Calculated properties

[r2SCAN meta-GGA] LiTa4N3 (R-3m): mean atomic volume = 13 A^3/atom
[r2SCAN meta-GGA] HfRuRhIn (F-43m): mean atomic volume = 17 A^3/atom
[DFT (PBEsol)] NiAl3 (Pnma): mean atomic volume = 14 A^3/atom
[r2SCAN meta-GGA] Nb9Zn3Ga2C4 (P-6m2): mean atomic volume = 15 A^3/atom
[r2SCAN meta-GGA] W9Re (P-1): mean atomic volume = 16 A^3/atom
[r2SCAN meta-GGA] AlTaO4 (Pbcn): mean atomic volume = 10 A^3/atom; vs measured: volume = 10.06 Å³/atom (diffraction)
[r2SCAN meta-GGA] CsRb2LuNb2O8 (P-3m1): mean atomic volume = 19 A^3/atom
[r2SCAN meta-GGA] Ta3MoCo2B4 (Pmm2): mean atomic volume = 11 A^3/atom
[r2SCAN meta-GGA] Fe5Co4B2 (I4_1/amd): mean atomic volume = 10 A^3/atom
[r2SCAN meta-GGA] HfTi2W (F-43m): mean atomic volume = 18 A^3/atom
[r2SCAN meta-GGA] CuBeAlSi2S7 (P3_1): mean atomic volume = 21 A^3/atom
[r2SCAN meta-GGA] YGa3 (Pm-3m): mean atomic volume = 19 A^3/atom
[r2SCAN meta-GGA] TiTa2GeC2 (P6_3mc): mean atomic volume = 13 A^3/atom
[r2SCAN meta-GGA] LuAl (Pm-3m): mean atomic volume = 21 A^3/atom
[r2SCAN meta-GGA] Y2O2(O2) (P3_121): mean atomic volume = 13 A^3/atom; vs measured: Y2O2(O2) (P21/c): volume = 17.16 Å³/atom (diffraction)
[r2SCAN meta-GGA] LuRu2Ga (Fm-3m): mean atomic volume = 16 A^3/atom
[r2SCAN meta-GGA] Li3Zn2Be8B3O16 (Pc): mean atomic volume = 8 A^3/atom
[r2SCAN meta-GGA] NaSi2N3 (P6_1): mean atomic volume = 10 A^3/atom; vs measured: NaSi2N3 (Cmc21): volume = 10.59 Å³/atom (293 K, diffraction)
[r2SCAN meta-GGA] Zn8TeSe2S5 (P-42m): mean atomic volume = 21 A^3/atom
[r2SCAN meta-GGA] Sc3InB4 (P-6m2): mean atomic volume = 13 A^3/atom
[r2SCAN meta-GGA] CsZr2N3 (I4/mmm): mean atomic volume = 17 A^3/atom
[r2SCAN meta-GGA] Ba6Y2Ti4O17 (P6_3/mmc): mean atomic volume = 16 A^3/atom; vs measured: volume = 15.50 Å³/atom (diffraction)
[r2SCAN meta-GGA] Ca2SnN (Cmcm): mean atomic volume = 22 A^3/atom
[r2SCAN+rVV10] Cd5OS4 (P-4m2): mean atomic volume = 23 A^3/atom